DFT (PBEsol) gives ordered Cd₀.₂₅Zn₀.₇₅O [Cm] a formation energy per atom of -1.35 eV/atom.

DFT (PBEsol) gives Ga6P5As [Cm] (remark: doubtful) an average electron effective mass of 0.31 m₀.

Experimentally, In0.5Ga1.5O3 (alloy, monoclinic beta-Ga2O3 type (dominant), C2/m) has a band gap of 4.55 eV (film). HSE06@PBE gives ordered In₀.₅Ga₁.₅O₃ [R3] (uniaxial strain ∥ [0001]: -2.25%) a computed minimum direct band gap of 3.995 eV.

PET-OMAD-S (machine-learned potential) gives TiNb2CN2 [P3m1] a C44 of 171.6 GPa, a Poisson's ratio (Voigt–Reuss–Hill average) of 0.286, a longitudinal sound velocity vl (polycrystalline) of 7.972 km/s, a polycrystalline transverse sound velocity of 4.367 km/s and a θD^el of 665.8 K.

In experiments on RbCl (Fm-3m) at ambient pressure, the band gap is 8.3 eV. GW (G₀W₀@PBE) predicts that rock salt RbCl [Fm3̄m] (0.5 GPa) has a computed minimum direct band gap of 7.900 eV.

SevenNet-l3i5 (machine-learned potential) gives MoHfCN [P4/mmm] (remark: without LO-TO splitting) a highest-frequency Γ mode without LO–TO splitting of 493 cm-1.

DFT-LDA predicts that NbMn [Cmmm] has a total magnetic moment per atom of 0.19 μ_B/atom.

DFT (PBEsol) gives WCrCN [I4̄m2] (4 GPa) a density of states within about 0.2 eV of the Fermi energy of 0.639 states/eV per atom, a spin polarization near the Fermi level of 20.46 % and a highest spin magnetic moment among all atomic sites of 1.711 μB.

In experiments on NiSb (NiAs type, P63/mmc), the formation enthalpy is -66.2 kJ/mol (298 K). MACE-MPA-0 (machine-learned potential) predicts that NiSb [Fm3̄m] has a formation energy per atom of 0.01 eV/atom.

Experimentally, unstrained Si3N4 (amorphous) has a band gap of 5.0 eV (298 K). DFT (PBE) predicts that β-Si₃N₄ [P6₃/m] (+2.25% [0001]/[112̄0] shear strain) has a computed Eg of 4.25 eV.

r2SCAN meta-GGA gives Cd₂LaTaN₄ [I4̄m2] a density of states within about 0.2 eV of the Fermi energy of 0.037 states/eV per atom.

SevenNet-0 (machine-learned potential) gives TaNbCN [Pmm2] a Voigt–Reuss–Hill shear modulus of 124.8 GPa, a VRH Young's modulus of 326.4 GPa, a Poisson's ratio (Voigt–Reuss–Hill average) of 0.307, a longitudinal sound velocity vl (polycrystalline) of 6.424 km/s, a polycrystalline transverse sound velocity of 3.387 km/s and a θD^el of 500.3 K.

Experimentally, MgGeN2 (Pna21) has a band gap of 4.28 eV (film, optical transmittance). WC gives MgGeN₂ [R3̄m] (keeping the MgSnN₂ lattice) a computed minimum direct band gap of 0.691 eV.

PET-OMat-S (machine-learned potential) predicts that Hf₃Nb₂Mo₃N₈ [Pm] has a Voigt–Reuss–Hill shear modulus of 146.4 GPa, a VRH Young's modulus of 371.2 GPa, a Poisson's ratio (Voigt–Reuss–Hill average) of 0.268, a longitudinal sound velocity vl (polycrystalline) of 6.646 km/s, a polycrystalline transverse sound velocity of 3.741 km/s and a θD^el of 555.1 K.

DFT (PBE) gives Pt3In3Sn2 [Pmm2] (+0.5% biaxial strain in the (100) plane) (remark: doubtful: the k-mesh, or the interpolation on it, may be too coarse) a maximum distance from In to its first-shell neighbors of 3.217 Å and an εzz (z normal to the (100) plane) of -0.464 %.

GLLB-SC gives SrAs₂O₆ [P3̄1m] a computed Eg of 6.43 eV.